First-principles data

Task: estimate the r2SCAN meta-GGA result for the (010) surface plane of YScInN$_3$ (Imm2, No. 44) (film 9.4 angstroms in thickness).
Answer: ionization energy 3.95 eV

Q: What does PBE+D3(BJ) give for Nb2Pt2SSe7 (Pm)?
A: The density of states within about 0.4 eV of the Fermi level is 0.414 states/eV per atom.

Q: What does DFT (PBEsol) give for PtNiGeSi (Pmn2$_1$, No. 31)?
A: The volume is 14.0 Å³/atom.

Q: What does DFT (PBEsol) give for MoC (P6$_3$/mmc, No. 194)?
A: The density of states within about 0.2 eV of the Fermi level is 0.377 states/eV per atom and the mean Fermi velocity is 3.641 10⁵ m/s.

Q: What does DFT (PBEsol) give for the (110) surface plane of HfZrO$_4$ (I4$_1$/a, No. 88) (film 5.4 angstroms in thickness) (remark: doubtful)?
A: The shortest distance between two atoms is 1.952 Å.

Task: estimate the r2SCAN meta-GGA result for Ba$_2$Ca$_2$Hf$_3$TiO$_{12}$ (P$\bar{4}$, No. 81) (remark: doubtful: it includes the strain energy of another functional's geometry).
Answer: formation energy -3.59 eV/atom

Q: What does DFT-LDA give for Si on the As site in Ge$_2$As$_2$Te$_5$ (P$\bar{3}$m1, No. 164) (12.5% Si doping)?
A: The theoretical gap between filled and empty levels is 0.000 eV.

In experiments on Ag2O (Pn-3m), the volume is 17.98 Å³/atom (diffraction).
Q: What does PET-MAD-S 1.6 (machine-learned potential) give for cubic Ag$_2$O (Pn$\bar{3}$m, No. 224)?
A: The volume is 18.0 Å³/atom.

Task: estimate the revPBE result for the (111) surface plane of L12 Fe$_3$Ni (film 8.1 angstroms in thickness).
Answer: work function 4.64 eV

Task: estimate the WC result for Be (P63/mmc).
Answer: density of states within about 0.4 eV of the Fermi level 0.066 states/eV per atom

Task: estimate the DFT (PBEsol) result for a neutral vacant Te site (site 1 of 2) in Te$_2$Se$_7$ (P1, No. 1) (Te-rich environment, 36 atoms per supercell).
Answer: formation energy 1.18 eV

Q: What does PET-OMat-S (machine-learned potential) give for the (100) surface plane of LiZrSiP (P4/nmm, No. 129) (film 3.5 angstroms in thickness)?
A: The surface energy is 1.37 J/m2.

Q: What does DFT-LDA give for a neutral vacant Pd site in K$_2$PdC$_2$ (P$\bar{3}$m1, No. 164) (30-atom simulation cell)?
A: The mean outward shift of the defect site's first shell of neighbours is 0.006 Å and the largest shift of a host atom is 0.101 Å.

Task: estimate the MACE-MPA-0 (machine-learned potential) result for the (11-20) surface of WC-type NbN (P-6m2) (10.2 Å film).
Answer: surface energy 2.39 J/m2

Q: What does DFT-LDA give for the (11-20) surface of GaAlSb2 (R3m) (6.5 Å film)?
A: The work function is 4.84 eV.

Q: What does DFT (PBE) give for Br substituting for Te in a sheet of Sb2Se2Te (1 in 7)?
A: The work function is 4.45 eV.